- LuN [Fm-3m]: DFT-PBEsol length of lattice vector a 4.702 Å; vs lab value: a = 4.765 Å (rocksalt)
- corundum-type Mg4Ta2O9: PBE0 (remark: of the electrons alone, at long wavelengths) index of refraction 1.86, Δn 0.0203
- calcite-type ferric borate: rVV10 (remark: without LO-TO splitting) ω_max(Γ) 1122 cm⁻¹
- Ti2GeC MAX phase [P63/mmc]: LAK sound velocity, longitudinal 7.56 km s⁻¹, shear sound velocity 4.57 km s⁻¹, Debye characteristic temperature 631 K; vs lab value: Debye temperature = 625 K (211 MAX phase, calorimetric)
- InSb2Se4Br [No. 12]: rev-vdW-DF2 length of lattice vector a 20.898 Å, unit cell dimension b 4.040 Å, c-axis lattice parameter 11.982 Å, angle β between lattice vectors a and c 118.66 deg; vs lab value: a = 20.772, b = 4.002, c = 11.939 Å (293 K, X-ray diffraction, on the paper's own axes)
- barium gadolinium niobate double perovskite [No. 87], crystal structure from r2SCAN with D4 dispersion: DFT-HSE06 (remark: on the structure from r²SCAN+D4, of the electrons alone, at long wavelengths) index of refraction 2.07, Δn 0.0167
- alpha-Fe2O3 [R-3c]: HSEsol elastic tensor component C33 341 GPa, elastic tensor component C44 94.2 GPa, elastic tensor component C66 101 GPa; vs lab value: C33 = 299.2 GPa (single crystal, 298 K, ultrasonic), C44 = 85.69 GPa (hematite, single crystal, 298 K), C66 = 93.5 GPa (hematite, single crystal)
- kesterite-type CZGSe: LAK cell volume per atom 23.0 A^3/atom; vs lab value: Cu2ZnGeSe4 (I-42m): volume = 21.73 Å³/atom (diffraction)
- AuGa2 [No. 225]: PBE+D3 E_f -0.21 eV per atom
- spinel disodium tungstate: DFT-r2SCAN computed electronic band gap 5.67 eV
- magnesium gallium sulfide [No. 15]: DFT-HSE06 (remark: of the electrons alone, at long wavelengths) index of refraction 2.23, Δn 0.0846
- Re2C [No. 194]: r2SCAN+D3 cell volume per atom 11.4 A^3/atom
- A15 Mo3Ga: LAK length of lattice vector a 5.003 Å; vs lab value: a = 4.943 Å (β-W type)
- tungsten oxide tetrafluoride [No. 2]: PBE+D3 (remark: D3 may have made this false) E_f -2.58 eV per atom; vs lab value: WOF4 (C2/m): formation enthalpy = -1394.4 kJ/mol (298.15 K)
- LiEuPSe4 [No. 40]: optB86b-vdW (remark: in its own antiferromagnetic order) net magnetic moment μ 0.00 μB per atom
- sodium ferrite [No. 33]: r2SCAN+D3 (remark: in its own antiferromagnetic order) net magnetic moment μ 0.00 μB per atom; vs lab value: NaFeO2 (R-3m): saturation moment per atom = 1.25 μB (in a saturating field, pulsed-field magnetization to 25 T)
- BGO [No. 220], single point on the r2SCAN geometry: HISS computed lowest direct bandgap 5.65 eV; vs lab value: band gap = 4.1 eV (eulytite, 298 K, approximate)
- inverse spinel cobalt gallate [No. 74]: DFT-r2SCAN cell volume per atom 10.3 A^3/atom
- kalininite (zinc thiochromite): r2SCAN, Reuss's bound at 300 K bulk modulus K 93 GPa; vs lab value: bulk modulus = 96 GPa (300 K, synchrotron powder XRD in a diamond anvil cell with helium)
- 1T-titanium(IV) sulfide: rev-vdW-DF2 length of lattice vector a 3.391 Å, c-axis lattice parameter 5.666 Å; vs lab value: a = 3.408, c = 5.699 Å (hexagonal layered, powder)
- alpha-dibismuth trimolybdenum dodecaoxide: PBE0 cell volume per atom 14.5 A^3/atom; vs lab value: volume = 13.99 Å³/atom (diffraction)
- rock-salt calcium monoselenide [No. 225]: PBE0 computed lowest direct bandgap 4.74 eV; vs lab value: smallest direct gap = 4.9 eV
- orthorhombic potassium cyanide [No. 59]: revPBE, Reuss's bound, as under hydrostatic pressure bulk modulus K 11 GPa; vs lab value: KCN (NaCl type, Fm-3m): bulk modulus = 14.3 GPa
- TlCuSe2 [I-42d]: SCAN E_f -0.23 eV per atom; vs lab value: formation enthalpy = -97.22 kJ/mol (298 K, EMF with liquid electrolyte)
- V2CAs [No. 194]: HSEsol cell volume per atom 11.2 A^3/atom
- chromium germanium carbide MAX phase: LAK cell volume per atom 12.5 A^3/atom
- rock-salt RbI [Fm-3m]: AM05 elastic tensor component C33 20.4 GPa, elastic tensor component C44 3.1 GPa, elastic tensor component C66 3.1 GPa; vs lab value: C44 = 2.8 GPa (rock-salt)
- trippkeite (copper(II) metaarsenite): rVV10 length of lattice vector a 8.692 Å, c-axis lattice parameter 5.705 Å; vs lab value: a = 8.57 Å (trippkeite, X-ray powder diffraction)
- Tl4PbTe3 [No. 140]: DFT-HSE06 length of lattice vector a 8.934 Å, c-axis lattice parameter 13.384 Å; vs lab value: a = 8.849, c = 13.059 Å (diffraction)
- CsSbSe2 [P21/c]: BEEF-vdW cell volume per atom 39.7 A^3/atom; vs lab value: volume = 35.65 Å³/atom (diffraction)
- hcp terbium metal: r2SCANh (remark: 4f moments left out) net magnetic moment μ 0.68 μB per atom; vs lab value: saturation moment per atom = 9.34 μB (magnetization)
- ceria (cerium(IV) oxide): DFT-r2SCAN cell volume per atom 13.4 A^3/atom; vs lab value: volume = 13.18 Å³/atom (298 K, diffraction)